Computed values

- Ga6AlN2As5 in Cm, #8: HSE06 calculated electronic band gap 0.87 eV
- Zr2WAl in P4/mmm, #123: LDA+SOC density of states N(E) averaged over approximately E_F ± 0.2 eV 0.610 states/eV per atom, average v_F 3.992 10⁵ m/s
- La3Cd2Sn2 in Immm, #71: MACE-MPA-0 (machine-learned potential) (remark: without LO-TO splitting) highest phonon wavenumber at q = 0 (without LO–TO splitting) 166 cm⁻¹
- LiCdCl3 in C2/m, #12: HSE06+D3(BJ) calculated direct band gap 4.861 eV
- ThSi2-type YSi2 in I41/amd, +3.6% biaxial strain in the (001) plane: LDA V/N 18.6 Å3/atom [measured: unstrained YSi2 (P6/mmm): volume 17.53 Å³/atom (diffraction)]
- Mo3Au in Pm-3n, #223: LDA density of states N(E) averaged over approximately E_F ± 0.2 eV 0.719 states/eV per atom
- cubic Mg2Ge, -1% (111) biaxial strain: SCAN energy difference ΔE with respect to the unstrained lattice 2.083 meV atom⁻¹, half-trace of the in-plane stress tensor (compression negative) -1.401 GPa
- MoCo2Ni in P4/mmm: PBEsol+DMFT calculated electronic band gap 0.00 eV
- Mg2C in Fm-3m, #225, ε = +2% along [111], all other strain components zero: r2SCAN calculated electronic band gap 1.08 eV
- CdSnAs2 in Pmn21: r2SCAN density of states N(E) averaged over approximately E_F ± 0.4 eV 0.071 states/eV per atom, total-energy difference E − E(ordered I-42d) 49.76 meV atom⁻¹
- C5H6N2O4 in P-1, at 6 GPa: r²SCAN+D3(BJ) V/N 7.5 Å3/atom
- C8H6N2S6 in P21/c: mTASK calculated direct band gap 1.372 eV
- AgIn3As2Te2 in P-4m2: OFR2 formation energy per atom -0.30 eV per atom
- Sc2Ti2BiSb in I4mm, #107: PBEsol lowest ω_opt(Γ) (< 0 if imaginary) 81.82 cm⁻¹
- Pb2CdZnSe4 in P3m1, #156: PET-MAD-S 1.6 (machine-learned potential) (remark: without LO-TO splitting) highest phonon wavenumber at q = 0 (without LO–TO splitting) 195 cm⁻¹
- Ca2MgRhO6 in R-3: r2SCAN maximum site-projected spin moment 1.476 μ_B